Computed values

Crystal; Space group; Case; Functional; Calculated band gap [eV]; expt.
CdI2-type PtO2; -; -; hybrid DFT (HSE06); 2.92; PtO2 (P-3m1): band gap 1.3 eV (film, optical)
Hf2LaKTe2O12; P-3; -; DFT (r2SCAN); 3.74; -
AlAsO4; P-1; -; hybrid DFT (HSE06); 5.59; -
Cd2PdB2F14; P-3; -; r2SCAN+rVV10; 2.60; -
ScRbO2; P6_3/mmc; -; hybrid DFT (HSE06); 5.10; -
Pd8Ba8O23; P-1; treated as non-magnetic; DFT (r2SCAN); 0.82; -
Al12O17; Cmcm; -; DD-r2SCANH; 4.34; -
scheelite-type SrMoO4; I41/a; -; DFT (r2SCAN); 4.16; -
Li3SbSe4; Pna2_1; -; r2SCAN+rVV10; 1.64; -
GaIn3O6; Ia-3; -; hybrid DFT (HSE06); 2.75; -
ZnLa2O4; P4_2/ncm; -; DD-r2SCANH with spin-orbit coupling; 3.82; -
Al6ZnAs4Se4; Pm; -; hybrid DFT (HSE06); 2.50; -
LaSr6Ba2AsS8; P4_2/mnm; -; hybrid DFT (HSE06); 1.51; -
Mg4Zn4P12ON24; P-43m; -; hybrid DFT (HSE06); 3.86; -
NbHfC2; P4/mmm; -; DFT (r2SCAN); 0.00; -
Mg2K2AsP; P4mm; -; hybrid DFT (HSE06); 2.17; -